First-principles data

Formula & Symmetry & System & Method & Remark & Result & lab value \\
\hline
HfZrC2 & R-3m & F substituting for C, 25% F & DFT-PBE & - & cell length a 3.321 Å; c lattice constant 19.51 Å; mean dopant-site bond length (CN = 6) 2.672 Å; relative change in mean atomic volume 21.29 % & - \\
tetradymite-type Sb$_2$SeTe$_2$ & - & 2D sheet, 2 layers & PBE+D3(BJ) & - & cleavage energy E$_{cl}$ 0.48 J/m2 & - \\
AlInO$_3$ (11$\bar{2}$0) surface & R3c & 5.2 Å film & PBE+D3 & doubtful: it includes the strain energy of another functional's geometry & surface energy 1.35 J/m2 & - \\
Pt8In2As & P4/mmm & Ag substituting for Pt (site 3 of 3), 6.25% Ag & DFT-r2SCAN & - & near-Fermi-level density of states (DOS, window half-width ≈ 0.4 eV) 0.337 states/eV per atom & - \\
GeSSe & P3m1 & sheet, 2 layers & PBE+D3(BJ) & - & work function 5.88 eV & - \\
InTi$_3$N$_4$ & Pm$\bar{3}$m & neutral Va$_\text{N}$ center (next to 6 Ti), 32-atom cell, from the pure elements & PET-MAD-S 1.6 (machine-learned potential) & - & formation enthalpy 3.59 eV & - \\
Ba2TiSnO6 & Fm-3m & - & DFT-PBE & - & low-frequency dielectric constant 36.4 & - \\
ordered W$_{0.5}$Mo$_{0.5}$N & P3m1 & O$_\text{N}$ center (site 4 of 4), 25% O & WC & - & near-Fermi-level density of states (DOS, window half-width ≈ 0.4 eV) 0.502 states/eV per atom & - \\
galena (PbS) & - & (001) slab, 9.0 Å film & DFT-PBE & - & electron affinity (EA) 3.50 eV & PbS (Fm-3m): electron affinity = 4.6 eV (300 K) \\
ordered Ga$_{1.5}$Al$_{0.5}$O$_3$ & Cm & neutral Va$_\text{O}$ center (site 5 of 6), 30-atom cell & DFT-PBEsol & - & theoretical maximum gap around the Fermi energy 2.515 eV; theoretical energy gap between occupied and unoccupied states 2.515 eV & Ga1.5Al0.5O3 (alloy, monoclinic beta, C2/m): band gap = 5.15 eV (film, XPS energy loss onset) \\
In4GaAs2Sb3 & Cm & neutral In-on-As antisite (site 2 of 2), 30-atom cell, from the pure elements & DFT (LDA) & doubtful: it includes the strain energy of another functional's geometry & formation enthalpy 1.53 eV & - \\
ordered Mg$_{0.5}$Cd$_{0.25}$Zn$_{0.25}$O & P3m1 & Cl$_\text{O}$ center (next to 1 Mg and 3 Zn), 25% Cl & DFT-PBEsol & - & cell length a 3.398 Å; c lattice constant 12.31 Å; mean dopant-site bond length (CN = 4) 2.577 Å; relative change in mean atomic volume 19.73 % & - \\
MoW$_2$S$_5$Se & - & 2D sheet & DFT-PBE & - & cell length a 3.209 Å; cell parameter along the b axis 16.65 Å; separation of the outermost nuclei along the surface normal 3.315 Å & - \\
WMoSi4 & Cmmm & - & PET-OMAD-S (machine-learned potential) & - & VRH shear modulus G 164.1 GPa; isotropic Young's modulus in the Voigt–Reuss–Hill (VRH) scheme 390.3 GPa & - \\
MgZn4Te5 & R3m & (11-20) surface, 4.4 Å film & DFT-PBE & - & electron affinity (EA) 3.09 eV & - \\
NiPt$_2$Te$_3$ & C2/m & - & DFT-PBEsol & - & near-Fermi-level density of states (DOS, window half-width ≈ 0.4 eV) 0.504 states/eV per atom & - \\